Calculated properties

- platinum palladium nickel silicide PtPdNi₂Si₂ (P3m1): DFT (LDA) lattice constant a 3.853 Å, lattice constant c 5.970 Å, density 10.28 g/cm³, mean distance to the nearest neighbour 2.301 Å
- sodium yttrium zirconium oxide NaYZr₂O₆ (Amm2), at 1.5 GPa: DFT (PBE) lattice constant a 8.263 Å, lattice constant b 5.722 Å, lattice constant c 5.960 Å, density 4.600 g/cm³, mean distance to the nearest neighbour 2.088 Å, shortest distance from Na to its first shell of neighbours 2.412 Å
- iron sulfide Fe₂S₃ (R3̄c): DFT (PBEsol) lattice constant a 5.764 Å, lattice constant c 13.71 Å, density 5.249 g/cm³, mean distance to the nearest neighbour 2.212 Å; vs expt.: Fe2S3 (cubic): density = 4.246 g/cm³
- lanthanum rhodium boride LaRh₃B (Pm3̄m), at 4 GPa: DFT (PBE) lattice constant a 4.259 Å, density 9.856 g/cm³, mean distance to the nearest neighbour 2.306 Å, mean distance from the Rh site to its 2 nearest neighbours 2.129 Å; vs expt.: LaRh3B (cubic perovskite, Pm-3m) at ambient pressure: a = 4.252 Å (300 K, powder XRD)